First-principles data

At the r2SCAN level, InSiP [R3m] shows a hole effective mass m_h* harmonically averaged over directions of 0.238 m0, a modulus of rigidity (Hill average) of 42.46 GPa, a Young's modulus (Voigt–Reuss–Hill average) of 107.0 GPa, an elastic modulus C11 of 132.2 GPa and an elastic modulus C12 of 46.57 GPa.
According to LDA, NaCuH2S2 [Pm] has a calculated energy band gap of 1.4 eV.
According to HSE06, ScTaN₂O [P4mm] has a CBM effective mass of 0.33 m0.
According to rVV10, C₂H₆Cl₅SeTa [Cmc2₁] (+1.12% shear strain between [001] and [100]) (remark: doubtful: the cell may not be fully relaxed) has a hole effective mass m_h* harmonically averaged over directions of 3.519 m0, a strain energy of 0.003 meV per atom and a shearing stress of 0.037 GPa.
At the r2SCAN level, the Fe-Pt-Pd-Ni compound Fe₂PtPdNi₂ [P4/mmm] shows an elastic modulus C13 of 173.4 GPa, an elastic modulus C33 of 257.0 GPa, an elastic modulus C44 of 98.31 GPa, a max. atomic spin moment m_s of 3.187 μ_B, a polycrystalline Poisson's ratio ν (Hill average) of 0.344 and a longitudinal acoustic velocity (polycrystalline average) of 5.047 km/s.
At the AM05 level, Ge₅Si₁₀C [P3m1] (+2% biaxial strain in the (0001) plane) shows a DOS near E_F (about ±0.4 eV) of 0.079 states/eV per atom.
At the PET-OMAD-S+D3(BJ) (machine-learned potential) level, HfSn₃S₆Se₂ [P3m1] (+3% biaxial strain in the (10-10) plane) shows a strain energy of 9.975 meV per atom and an average in-plane stress (tensile positive) of 2.299 GPa.
At the PET-OMAD-S (machine-learned potential) level, the Mo-Ru compound Mo₂Ru₃ [P3m1] (+1.5% uniaxial strain along [0001]) shows a strain energy of 3.842 meV per atom and a uniaxial stress (tension positive) of 5.772 GPa.
At the LDA level, krypton [P6₃/mmc] shows an atomic volume of 38 Å3/atom.
At the r2SCAN level, hexaindium heptasulfide [P2₁/m] (-1.5% biaxial strain in the (010) plane) shows a cell parameter a of 9.030 Å, a b of 3.948 Å, a unit-cell edge length c of 17.11 Å, a ρ of 5.082 g cm⁻³, a mean nearest-neighbor separation of 2.595 Å and a min. In–1NN distance of 2.518 Å. When In6S7 (P21/m) is measured, a = 9.088 Å (on the paper's own axes).
According to r2SCAN, sodium aluminum zirconium oxide (NaAlZr₂O₆) [Pmm2] has a ρ of 4.103 g cm⁻³, a mean nearest-neighbor separation of 1.989 Å, a cell parameter a of 3.568 Å, a b of 9.206 Å, a unit-cell edge length c of 4.047 Å and an average distance from the Na site to its 8 nearest neighbors of 2.607 Å.
According to SOGGA, Hf₅C₄O [R3̄m] has a formation energy from the elements of -1.4 eV/atom.
At the r2SCAN level, nickel tin antimonide (Ni₂SnSb) [P6̄m2] (+1.5% biaxial strain in the (11-20) plane) shows a DOS near E_F (about ±0.2 eV) of 0.490 states/eV per atom, a Fermi-surface average of v_F of 6.565 10⁵ m/s, a strain energy of 4.165 meV per atom and an average in-plane stress (tensile positive) of 2.581 GPa.
According to WC, CoAl8 [I4/mmm] has a calculated energy band gap of 0.0 eV.
At the r2SCAN level, the Nb-Ni-Al compound Nb₂Ni₅Al [Pmmm] shows a DOS near E_F (about ±0.2 eV) of 1.079 states/eV per atom.
At the OFR2 level, Pb2SeS [P4/mmm] (+4.5% shear strain between [001] and [110]) shows a calculated energy band gap of 0.2 eV. As measured, unstrained PbS0.5Se0.5 (alloy, Fm-3m) has a band gap of 0.33 eV (300 K).